Calculated properties

| crystal | symmetry | measured | functional | calculated band gap [eV] |
|---|---|---|---|---|
| gold tin germanide (Au<sub>6</sub>Sn<sub>2</sub>Ge) | C2/m | - | r²SCAN | 0.0 |
| Ce<sub>3</sub>Cm<sub>5</sub>N<sub>8</sub> | R-3m | - | HSE | 0.0 |
| MgMn(OH)2Cl2 | P3m1 | - | HSE | 4.8 |
| Ca(NH2)2 | P21/c | - | HSE | 4.2 |
| LiSeH | Ama2 | - | HSE | 3.8 |
| intermetallic TaMo<sub>7</sub> | Immm | - | r²SCAN | 0.0 |
| radium scandium fluoride (RaSc<sub>2</sub>F<sub>8</sub>) | C2 | - | HSE | 8.9 |
| ULa<sub>3</sub>O<sub>6</sub>Cl<sub>3</sub> | P6<sub>3</sub>/m | - | HSE | 3.1 |
| Rb<sub>8</sub>Sb<sub>2</sub>S | Immm | - | r2SCAN+rVV10 | 0.7 |
| intermetallic Ba<sub>3</sub>Zn<sub>2</sub>In<sub>2</sub>Sn<sub>4</sub> | P-3m1 | - | HSE | 0.0 |
| Ti5WGa4 | P4/mmm | - | r²SCAN | 0.0 |
| TlNi2Se2 | I4/mmm | band gap 0 eV (metallic, no gap) | HSE | 0.0 |
| C<sub>12</sub>H<sub>14</sub>Br<sub>2</sub>I<sub>4</sub>N<sub>2</sub>Pb | P2<sub>1</sub>/c | - | HSE | 2.8 |
| MgCr3Am4O12 | P-1 | - | HSE | 0.0 |
| intermetallic Mg<sub>5</sub>Ni<sub>6</sub>In | Cmmm | - | r²SCAN | 0.0 |
| CuCsGeF<sub>6</sub> | C2 | - | r²SCAN | 2.0 |